When sodium zinc nitride (NaZnN) in P2$_{1}$3, cubic is calculated with DFT-r2SCAN, the average volume per atom is 13.1 Å3/atom.
We ran DFT-PBE on Tb3V2B10 in P6/mmm and found that its average volume per atom is 10.2 Å3/atom.
We ran DFT-r2SCAN on protactinium molybdenum oxide (Pa$_{2}$Mo$_{2}$O$_{11}$) in P$\bar{1}$, triclinic and found that its enthalpy of formation is -2.93 eV atom⁻¹.
We ran DFT-PBE on lithium manganese palladium germanide (LiMnPdGe) in F$\bar{4}$3m, cubic and found that its average volume per atom is 14.3 Å3/atom.
When B1 Be1 Li1 N2 in I$\bar{4}$m2, tetragonal is calculated with r²SCAN+rVV10, the average volume per atom is 9.4 Å3/atom.
We ran DFT-HSE06 on LiCu2PS4 in I-42m and found that its average volume per atom is 18.2 Å3/atom.
When B1 Cu2 I5 in C2, monoclinic is calculated with r²SCAN+rVV10, the magnetic moment per atom is 0.00 μB per atom.
We ran PBEsol+DMFT at 600 K, paramagnetic on lithiated spinel LiTiO$_{2}$ (double counting: following, kelvin: 600) and found that its E$_{g}$ (DMFT, paramagnetic) is 0.0 eV, its DMFT mass enhancement 1/Z is 1.6, its Sommerfeld parameter γ per f.u. in dynamical mean-field theory (DMFT) is 8.3 mJ/(mol K²), its maximum persistent local magnetic moment along one axis in the paramagnetic state (DMFT) is 0.3 Bohr magnetons and its largest equal-time local moment along one axis in DMFT is 1.36 Bohr magnetons.
When hafnium nickel silicide (Hf$_{2}$Ni$_{3}$Si$_{8}$) in Amm2, orthorhombic is calculated with DFT-r2SCAN, the enthalpy of formation is -0.45 eV atom⁻¹.
We ran DFT-r2SCAN on NpRh2Ge2 in I4/mmm and found that its enthalpy of formation is -0.83 eV atom⁻¹.
We ran r²SCAN+rVV10 on Ba2 S4 Se1 V1 in C2/m, monoclinic and found that its ρ$_{calc}$ is 4.06 g/cc, its energy above the convex hull of competing phases is 12 meV/atom and its E$_{coh}$ is 4.74 eV atom⁻¹.
When strontium actinium oxide (SrAc$_{2}$O$_{4}$) in I$\bar{4}$2d, tetragonal is calculated with DFT-r2SCAN, the average volume per atom is 16.7 Å3/atom.
When strontium lutetium aluminum oxide (SrLu$_{2}$Al$_{2}$O$_{7}$) in I4/mmm, tetragonal is calculated with r²SCANh, the calculated bandgap energy is 5.66 eV.
We ran PBE0 on potassium lead fluoride (KPbF$_{3}$) in Cmc2$_{1}$, orthorhombic and found that its enthalpy of formation is -2.54 eV atom⁻¹.
We ran r²SCAN+U on lithium manganese oxide (Li$_{5}$Mn$_{4}$O$_{10}$) in C2, monoclinic and found that its average volume per atom is 8.8 Å3/atom.
We ran r²SCAN+rVV10 on cesium potassium cadmium chloride (Cs$_{2}$KCdCl$_{5}$) in Ima2, orthorhombic and found that its ρ$_{calc}$ is 3.22 g/cc, its energy above the convex hull of competing phases is 41 meV/atom and its E$_{coh}$ is 3.18 eV atom⁻¹.
We ran BEEF-vdW on lithium silver barium bromide (LiAgBa$_{2}$Br$_{6}$) in C2/m, monoclinic and found that its ρ$_{calc}$ is 4.55 g/cc.
When copper silver sulfide in Cmcm, orthorhombic is calculated with DFT-HSE06, the calculated bandgap energy is 1.03 eV. In experiments on AgCuS (room-temperature orthorhombic (beta), Cmc21), the band gap is 1.25 eV (powder, 300 K, diffuse reflectance).
We ran DFT-r2SCAN on tungsten rhenium boride (WReB$_{4}$) in Pmma, orthorhombic and found that its ρ$_{calc}$ is 12.32 g/cc, its E$_{coh}$ is 7.12 eV atom⁻¹ and its Fermi-level density of states is 0.25 per eV per atom.
When antifluorite dipotassium monoxide in Fm$\bar{3}$m, cubic is calculated with DFT-HSE06, the calculated minimum direct band gap is 3.78 eV.
We ran DFT-HSE06 on the Sr-Ca-Sn compound SrCa$_{5}$Sn$_{3}$ in P3m1, trigonal and found that its calculated bandgap energy is 0.95 eV.
We ran DFT-r2SCAN on calcium rhodium niobium oxide (Ca$_{2}$RhNbO$_{6}$) in P2$_{1}$/c, monoclinic and found that its enthalpy of formation is -2.68 eV atom⁻¹.
When KMgPO$_{4}$·H$_{2}$O in Pmn2$_{1}$, orthorhombic is calculated with DFT-HSE06, the calculated bandgap energy is 6.96 eV.
When zirconium palladium gold silicide (ZrPdAuSi$_{2}$) in I$\bar{4}$m2, tetragonal is calculated with DFT-PBE, the enthalpy of formation is -0.56 eV atom⁻¹.
We ran DFT-r2SCAN on thallium scandium oxide (TlScO$_{2}$) in Pmmn, orthorhombic and found that its magnetic moment per atom is 0.00 μB per atom.
We ran DFT-r2SCAN on Cl1 Gd1 O3 Ti1 in C2/m, monoclinic and found that its calculated bandgap energy is 3.70 eV.
We ran DFT-PBE on RbNbMo2S3 in P21/m and found that its magnetic moment per atom is 0.00 μB per atom.
When Cl1 Cu1 Se2 in P2$_{1}$/c, monoclinic is calculated with r²SCAN+rVV10, the magnetic moment per atom is 0.00 μB per atom.
When the Na-Ra-Cd-Bi compound NaRa$_{2}$Cd$_{2}$Bi$_{4}$ in Cmce, orthorhombic is calculated with r²SCAN+rVV10, the average volume per atom is 33.6 Å3/atom.
When the Fe-Co-Rh compound Fe$_{8}$Co$_{3}$Rh$_{5}$ in Pm$\bar{3}$m, cubic is calculated with DFT-r2SCAN, the largest atomic magnetic moment is 3.32 Bohr magnetons, the volume magnetization μ$_{0M}$ is 2.09 T, the abs(P(E$_{F}$)) is 64 % and the energy advantage of parallel spin alignment over the best alternative arrangement is 124 meV per magnetic atom.
When the Rh-Ir-Al compound Rh$_{3}$IrAl$_{4}$ in Im$\bar{3}$m, cubic is calculated with DFT-r2SCAN, the magnetic moment per atom is 0.00 μB per atom.
We ran DFT-r2SCAN on barium metaborate in R$\bar{3}$c, rhombohedral and found that its average volume per atom is 14.2 Å3/atom. In experiments on BaB2O4 (R-3c), the volume is 14.01 Å³/atom (298 K, diffraction).